First-principles data

crystal	symmetry	system	measured	theory	remark	result
In<sub>2</sub>Bi<sub>2</sub>Se<sub>5</sub>	No. 164	-	-	sX-LDA	-	computed band gap E<sub>g</sub> 0.00 eV
In<sub>2</sub>BiSe	No. 123	-	-	GAM	without LO-TO splitting	highest Γ-point phonon frequency 112 1/cm
CoCu<sub>6</sub>	No. 148	-	-	optB88-vdW	doubtful: it includes the strain energy of another functional's geometry	formation enthalpy 0.09 eV atom⁻¹
monoclinic BaBiO3	C2/m	-1.5% uniaxial strain along [001]	unstrained BaBiO3 (C2/m): volume 16.35 Å³/atom (diffraction)	WC	-	V/N 16.8 Å³ per atom
Mg<sub>3</sub>Y<sub>2</sub>Lu<sub>2</sub>Co<sub>2</sub>	No. 12	C2/m configuration, 75% heteroatomic pairs	-	PET-OMat-S (machine-learned potential)	-	formation enthalpy -0.17 eV atom⁻¹
PrAg2In	Fm-3m	-	-	r2SCAN meta-GGA	not the ground state; doubtful: the run may have ended in a false, metastable or unconverged electronic or spin state	formation enthalpy -0.18 eV atom⁻¹
V<sub>2</sub>Se	No. 129	uniaxial strain ∥ [001]: +2.4%, transverse dimensions constant	-	r2SCAN+D3(BJ)	-	D(E) averaged from about 0.2 eV below to about 0.2 eV above E<sub>F</sub> 0.780 states/eV per atom; E<sub>strain</sub> 2.237 meV per atom; uniaxial stress (tension positive) 1.690 GPa
In2BAs3	I4/mmm	-	-	PET-MAD-S 1.6 (machine-learned potential)	-	V/N 20.3 Å³ per atom
Sc<sub>5</sub>In<sub>2</sub>N<sub>7</sub>	No. 12	C2/m configuration, 38% heteroatomic pairs	-	r2SCAN meta-GGA	-	a-axis length 10.63 Å; unit-cell edge length b 3.232 Å; lattice constant c 9.682 Å; density ρ 5.545 g/cm3; mean nearest-neighbour distance 2.240 Å; ∠(a, c) of the conventional cell 95.71 degrees
InGa<sub>2</sub>NSb<sub>2</sub>	No. 8	-	-	GGA-PBEsol	-	V/N 23.0 Å³ per atom
kagome iron monogermanide	-	-	ordered moment 1.7 μB (for Fe, roughly)	DFT-LDA	-	D(E) averaged from about 0.2 eV below to about 0.2 eV above E<sub>F</sub> 0.850 states/eV per atom; spin polarization ratio near the Fermi energy -63.89 %; maximum atom-resolved spin moment 1.194 Bohr magnetons
Zr<sub>3</sub>PO	No. 146	R3 configuration, 62% heteroatomic pairs	-	GGA-PBEsol	-	formation enthalpy -1.56 eV atom⁻¹
SbNS2Cl6	Immm	at 8 GPa	SbNS2Cl6 (Immm) at ambient pressure: volume 26.22 Å³/atom (diffraction)	r2SCAN+D3(BJ)	-	V/N 20.0 Å³ per atom
TaRhCu<sub>4</sub>	No. 216	-	-	SCAN+rVV10	-	V/N 12.3 Å³ per atom
Sn<sub>5</sub>C<sub>4</sub>O	No. 71	+1.5% isotropic strain within the (001) plane	-	HSE06 hybrid DFT	-	computed band gap E<sub>g</sub> 0.00 eV
Au8In	I4/mmm	-0.75% uniaxial strain along [110]	-	r2SCAN meta-GGA	-	a-axis length 8.757 Å; lattice constant c 4.209 Å; density ρ 17.40 g/cm3; mean nearest-neighbour distance 2.918 Å; shortest In nearest-neighbour distance 2.920 Å; maximum first-shell In–neighbour separation r<sub>max</sub> 2.957 Å
Pt2Pd5	C2/m	+2% biaxial strain in the (001) plane	-	GGA-PBEsol	-	D(E) averaged from about 0.2 eV below to about 0.2 eV above E<sub>F</sub> 1.952 states/eV per atom; E<sub>strain</sub> 8.124 meV per atom; average in-plane normal stress (+ tensile, − compressive) 4.251 GPa
magnesium carbodiimide	No. 166	-	-	rev-vdW-DF2	-	V/N 10.9 Å³ per atom
H<sub>8</sub>NC<sub>3</sub>Cl	No. 14	+1.2% uniaxial strain parallel to [010]	-	r2SCAN meta-GGA	without LO-TO splitting	highest Γ-point phonon frequency 3137 1/cm
tellurium	No. 4	-	Te (P3121): band gap 0.33 eV	PBEsol+D3	doubtful: the gap is so narrow that the bands may be crossed or inverted	computed smallest direct gap 0.138 eV
Ba<sub>2</sub>SrIrO<sub>6</sub>	No. 225	-	-	r2SCAN meta-GGA	-	maximum atom-resolved spin moment 1.653 Bohr magnetons
Ni<sub>2</sub>AuSn<sub>4</sub>	No. 166	+1.2% isotropic strain within the (11-20) plane	-	GGA-PBEsol	-	V/N 19.7 Å³ per atom
Cu4O3	I41/amd	-	ordered moment 0.46 μB (single crystal, for Cu, single-crystal neutron diffraction)	r2SCAN meta-GGA	-	D(E) averaged from about 0.4 eV below to about 0.4 eV above E<sub>F</sub> 0.173 states/eV per atom; spin polarization ratio near the Fermi energy -7.75 %; maximum atom-resolved spin moment 0.627 Bohr magnetons
Cu<sub>2</sub>PdAuSn<sub>2</sub>	No. 129	-	-	r2SCAN meta-GGA	-	V/N 17.3 Å³ per atom
CuAlF6	P-3	-	-	PBEsol+DMFT	-	highest long-lived on-site d-electron moment in the paramagnetic (PM) phase 1.805 Bohr magnetons; instantaneous d-shell moment (maximum over sites) 1.851 Bohr magnetons
Sn2PbCdS4	Cmmm	-	-	PET-OMat-S (machine-learned potential)	-	bulk modulus B 57 GPa
orpiment (arsenious sulfide)	-	+1% isotropic strain within the (010) plane	-	r2SCAN+D3(BJ)	-	maximum first-shell S–neighbour separation r<sub>max</sub> 2.299 Å; perpendicular strain ε<sub>⊥</sub> along the (010) normal -0.448 %
CdZnS<sub>2</sub>	No. 33	-	-	HSE06 hybrid DFT	-	computed band gap E<sub>g</sub> 2.68 eV
Ir<sub>8</sub>Ni	No. 139	-	-	OFR2	-	reflectance at 589 nm 76.63 %; real part of the complex refractive index at 589 nm 2.861; extinction coefficient at 589 nm 5.836; real part of the complex refractive index at 193 nm 0.914; extinction coefficient at 193 nm 1.929
Zr3VTa6Si8	P1	-	-	MACE-MPA-0 (machine-learned potential)	-	V/N 16.5 Å³ per atom
La<sub>3</sub>Fe<sub>2</sub>Sn<sub>7</sub>	No. 65	-	-	GGA-PBEsol	-	net spin moment 0.17 μ_B/atom
RhCo<sub>3</sub>Ag<sub>2</sub>	No. 38	-	-	GGA-PBEsol	-	V/N 13.2 Å³ per atom